At the HSE06+D3 level, Sb₂SiSe₅ (C2/m, monoclinic) shows a calculated energy gap of 0.8 eV. At the HSE level, CsPtGe (Cmce, orthorhombic) shows a calculated energy gap of 0.0 eV. According to HSE, AgNiF₄ (I4₁md, tetragonal) has a calculated energy gap of 1.7 eV. At the G0W0 with spin-orbit coupling level, Bi₂Se₃ (R3̄c, rhombohedral) shows a calculated energy gap of 0.6 eV. Experiment gives Bi2Se3 (quintuple-layer structure, R-3m) a band gap of 0.3 eV (ARPES). According to r²SCAN, Ta₂MoN₅ (Pma2, orthorhombic) has a calculated energy gap of 0.4 eV. According to r²SCAN, SrIrO₄ (P2/c, monoclinic) has a calculated energy gap of 0.9 eV. According to r2SCAN+rVV10, BeMoO₄ (P1̄, triclinic) has a calculated energy gap of 3.9 eV. At the r2SCAN+rVV10 level, PtTh₂H₃O₂ (Immm, orthorhombic) shows a calculated energy gap of 0.0 eV.